Computed values

PET-MAD-S 1.6 (machine-learned potential) gives niobium monophosphide (NbP) (space group I41md, tetragonal) (under biaxial strain of -0.75% in the (100) plane) a minimum optical phonon frequency ω_min at the Γ point (imaginary modes negative) of 178.2 cm-1.
CHGNet 0.3.0 (machine-learned potential) gives LaY3O6 (space group R3) a V/N of 15.6 Å³/atom.
PET-OMat-S (machine-learned potential) predicts that ZnGeS3 (space group R3m, rhombohedral) (remark: doubtful: it includes the strain energy of another functional's geometry) has an E_f of -0.24 eV atom⁻¹.
GGA-PBE gives intermetallic ZrTi2Cd2Sn2 (space group Fmmm, orthorhombic) an E_f of -0.16 eV atom⁻¹.
PBE+rVV10L predicts that the indium aluminum nitride InAlN2 (space group P-6m2, hexagonal) (at p = 4 GPa) has a calculated direct band gap of 1.465 eV. In the lab, Al0.5In0.5N (alloy, wurtzite, P63mc) shows an optical gap of 2.56 eV (film, sputtered on sapphire, degenerate n-type 10^20-10^21 cm-3, Burstein-Moss shifted).
r²SCAN gives KNbO3 (space group Amm2) (started as Amm2) (remark: doubtful: it includes the strain energy of another functional's geometry) an E_f of -2.80 eV atom⁻¹. When KNbO3 (Amm2) is measured, the formation enthalpy is -1336 kJ/mol, or -2.769 eV/atom (orthorhombic perovskite, powder, 298 K, oxide melt solution calorimetry with thermochemical cycle).
SevenNet-0+D3(BJ) (machine-learned potential) predicts that the lutetium indium oxide LuIn3O6 (space group R3, rhombohedral) has a VRH shear modulus G of 56.16 GPa, a Hill-averaged Young's modulus of 150.4 GPa, an elastic stiffness c11 of 254.3 GPa, an elastic stiffness c12 of 142.4 GPa, an elastic stiffness c13 of 110.5 GPa and an elastic stiffness c33 of 191.1 GPa.
r²SCAN gives Ta5NbRu6 (space group C2/m) (at 6 GPa) a calculated bandgap of 0.00 eV.